First-principles data

| compound | symmetry | case | method | atomic volume [Å³/atom] | expt. |
|---|---|---|---|---|---|
| In3BP2As2 | Pm | - | PBEsol | 22.8 | - |
| Si1 Sn1 | No. 44 | [100] axis strained uniaxially by +2% | GFN1-xTB (tight binding) | 27.4 | - |
| C6 Nb1 Si5 | No. 156 | +1.6% biaxial strain parallel to (0001) | PET-OMat-S (machine-learned potential) | 11.4 | - |
| V2S5 | Cmmm | started as P2/m | PET-OMat-S (machine-learned potential) | 22.0 | - |
| Al1 Ga1 N2 | No. 166 | at 12 GPa | LDA | 8.3 | - |
| LaFe2P2 | I4/mmm | +0.8% biaxial strain in the (001) plane | MACE-MPA-0 (machine-learned potential) | 15.7 | - |
| SnO | Pmn21 | +1% uniaxial strain along [001] | PBE+D3(BJ) | 18.6 | unstrained SnO (P4/nmm): volume 17.48 Å³/atom (diffraction) |
| Hf1 N6 Nb3 Ti2 | No. 12 | [001] axis strained uniaxially by +1% | SevenNet-0 (machine-learned potential) | 10.8 | - |